[HSE] NaBiW2O8 in C2/m: mean atomic volume = 13.6 Å^3/atom
[GGA-PBEsol] CuIn2Te4 in P-42m: mean atomic volume = 31.6 Å^3/atom
[PET-MAD-S 1.6 (machine-learned potential)] A-site-ordered perovskite Cu3AgV4O12: mean atomic volume = 9.5 Å^3/atom [measured: volume = 9.64 Å³/atom (300 K, diffraction)]
[r²SCAN] BiSb6As in R3m: mean atomic volume = 31.2 Å^3/atom
[HSE] Li6NCl3 in P-3m1: mean atomic volume = 14.1 Å^3/atom
[PET-MAD-S 1.6 (machine-learned potential)] Nb4B2SnS in P-6m2: mean atomic volume = 15.4 Å^3/atom
[GGA-PBEsol] Nb2CrMn3Ru6 in C2/m: mean atomic volume = 13.8 Å^3/atom
[r²SCAN] Pd3Se in I-4: mean atomic volume = 15.9 Å^3/atom
[r²SCAN] NaCl-type HgPo: mean atomic volume = 30.5 Å^3/atom [measured: volume = 30.52 Å³/atom (diffraction)]
[PET-OMAD-S (machine-learned potential)] Hf4ZrAl in P-6: mean atomic volume = 20.8 Å^3/atom
[r²SCAN] LaY5Sb6 in C2/m: mean atomic volume = 30.8 Å^3/atom
[PET-OMAD-S (machine-learned potential)] AgInSe2 in C2/m: mean atomic volume = 21.7 Å^3/atom [measured: AgInSe2 (I-42d): volume = 27.27 Å³/atom (diffraction)]
[MACE-MPA-0 (machine-learned potential)] BaInSnH in P3m1: mean atomic volume = 26.6 Å^3/atom
[GGA-PBEsol] Ti3Fe2In in P4/mmm: mean atomic volume = 14.5 Å^3/atom
[r2SCAN+rVV10+SOC] HfSn3S5Se3 in Pm: mean atomic volume = 24.3 Å^3/atom
[HSE] AgZn2GaO4 in Fmm2: mean atomic volume = 12.8 Å^3/atom
[GGA-PBEsol] Ag3Cu2 in P-3m1 (remark: doubtful): mean atomic volume = 16.0 Å^3/atom
[GGA-PBEsol] La2Ag2O5 in C2/m: mean atomic volume = 14.8 Å^3/atom
[GGA-PBEsol] Mg2CdHgSe4 in Cm: mean atomic volume = 27.3 Å^3/atom
[PET-OMAD-S+D3(BJ) (machine-learned potential)] Al2SiSe in I-42d: mean atomic volume = 22.6 Å^3/atom
[GGA-PBEsol] NiSb2 in Pa-3: mean atomic volume = 20.0 Å^3/atom [measured: NiSb2 (Pnnm): volume = 19.00 Å³/atom (diffraction)]
[r²SCAN] Ba2AuS2Br in R-3m: mean atomic volume = 37.9 Å^3/atom
[PET-MAD-S 1.6 (machine-learned potential)] tetragonal Cs2AgF4: mean atomic volume = 20.7 Å^3/atom [measured: volume = 21.27 Å³/atom (diffraction)]
[r²SCAN] Mo3Zn2N in P4132: mean atomic volume = 12.9 Å^3/atom
[r²SCAN] Cu2Ni3Sn2 in Cm: mean atomic volume = 15.1 Å^3/atom
[GGA-PBEsol] RbNaCd2Bi2 in P4mm: mean atomic volume = 33.1 Å^3/atom
[r²SCAN] Sr3ZnTaNbO9 in P3m1: mean atomic volume = 13.0 Å^3/atom
[MACE-MPA-0 (machine-learned potential)] La6Mn2InGaS14 in P3 (remark: not the ground state): mean atomic volume = 23.7 Å^3/atom
[GGA-PBEsol] CrIr3 in Pmmn: mean atomic volume = 13.3 Å^3/atom
[GGA-PBEsol] cubic CsPbBr3: mean atomic volume = 40.5 Å^3/atom [measured: volume = 40.45 Å³/atom (diffraction)]
[r²SCAN] rock-salt YN in Fm-3m: mean atomic volume = 14.7 Å^3/atom [measured: volume = 14.65 Å³/atom (diffraction)]
[GGA-PBEsol] La6GeTe3S2 in C2/m: mean atomic volume = 29.3 Å^3/atom